Simulation summary

Q: What does r²SCAN give for BePtTi (space group Pnma)?
A: The formation energy per atom is -0.77 eV per atom.

Task: estimate the r²SCAN result for Pd2ZnAl (space group Fm-3m).
Answer: formation energy per atom -0.75 eV per atom

Task: estimate the rev-vdW-DF2 result for ordered TbOBr₀.₅Cl₀.₅ (space group P4/nmm).
Answer: formation energy per atom -3.20 eV per atom

Q: What does r²SCAN give for LiYTe2 (space group P3m1)?
A: The formation energy per atom is -1.52 eV per atom.

Task: estimate the r²SCAN result for Al₂InNaS₄ (space group P4/mcc).
Answer: formation energy per atom -1.19 eV per atom

Q: What does r2SCAN+rVV10 give for VTl₂RbO₄ (space group P2₁/m)?
A: The formation energy per atom is -1.92 eV per atom.

Q: What does HSE06 give for AlBaCsF₆ (space group F4̄3m)?
A: The formation energy per atom is -3.65 eV per atom.

Task: estimate the r2SCAN+rVV10 result for LaV2Ru2Cu (space group Cmcm).
Answer: formation energy per atom -0.26 eV per atom

Task: estimate the r²SCAN result for Mn₂CuF₆ (space group C2).
Answer: formation energy per atom -2.51 eV per atom

Task: estimate the r2SCAN+rVV10 result for InBa₂LiS₄ (space group I4̄).
Answer: formation energy per atom -1.71 eV per atom

Task: estimate the r²SCAN result for Mg₃CaSiN₄ (space group I4₁/a).
Answer: formation energy per atom -1.20 eV per atom

Task: estimate the r2SCAN+rVV10 result for Ni(UO2)2(PO4)2·12H2O (space group P-1).
Answer: formation energy per atom -1.61 eV per atom

Task: estimate the HSE06 result for ordered K₁.₅Li₀.₅AgAs (space group C2/m).
Answer: formation energy per atom -0.47 eV per atom

Q: What does r²SCAN give for monoclinic perovskite ScBiO₃?
A: The formation energy per atom is -2.55 eV per atom.

Task: estimate the r²SCAN result for WTa₄C₃ (space group Cmcm) (no spin).
Answer: formation energy per atom -0.51 eV per atom

Q: What does r2SCAN+rVV10 give for W₂RbOF₅ (space group F222)?
A: The formation energy per atom is -2.26 eV per atom.

Q: What does r²SCAN give for CuPd₂ (space group I4/mmm)?
A: The formation energy per atom is -0.08 eV per atom.

Task: estimate the r²SCAN result for LaAsTe (space group Pnma).
Answer: formation energy per atom -1.51 eV per atom

Task: estimate the r2SCAN+U result for LiVO₅P (space group P1).
Answer: formation energy per atom -2.57 eV per atom

Q: What does r2SCAN+U give for FeBaSiO₄ (space group Cc)?
A: The formation energy per atom is -2.78 eV per atom.

Task: estimate the r2SCAN+rVV10 result for SrCa2Mn6N6 (space group R-3).
Answer: formation energy per atom -0.76 eV per atom

Task: estimate the r2SCAN+rVV10 result for Lu₃Gd₂P₄ (space group R3̄m).
Answer: formation energy per atom -1.58 eV per atom

Task: estimate the GGA-PBEsol result for K3AuH5 (space group I4/mcm).
Answer: formation energy per atom -0.18 eV per atom

Q: What does r2SCAN+U give for Ti₂Ni₃LiO₉ (space group P1)?
A: The formation energy per atom is -1.98 eV per atom.

Task: estimate the r2SCAN+rVV10 result for 1T-NbSe2 (space group P-3m1).
Answer: formation energy per atom -0.96 eV per atom

Q: What does GGA-PBE give for BiYBr₆ (space group Fdd2)?
A: The formation energy per atom is -1.35 eV per atom.

Q: What does r²SCAN give for AuLi₂F₆ (space group P4₂/mnm)?
A: The formation energy per atom is -2.02 eV per atom.

Q: What does r²SCAN give for RhGe (space group Pnma)?
A: The formation energy per atom is -0.56 eV per atom.
Experiment gives RhGe (Pnma) a formation enthalpy of -110 kJ/mol (by direct synthesis calorimetry).

Q: What does GGA-PBEsol give for CuP₂O₆ (space group I4₁22)?
A: The formation energy per atom is -1.81 eV per atom.

Q: What does r²SCAN give for Y4Pt7Ga6 (space group Im-3m)?
A: The formation energy per atom is -1.13 eV per atom.

Q: What does r2SCAN+rVV10 give for PtLi₂Ge (space group F4̄3m)?
A: The formation energy per atom is -0.64 eV per atom.

Task: estimate the r²SCAN result for OsV₅Si₂ (space group P4̄m2).
Answer: formation energy per atom -0.62 eV per atom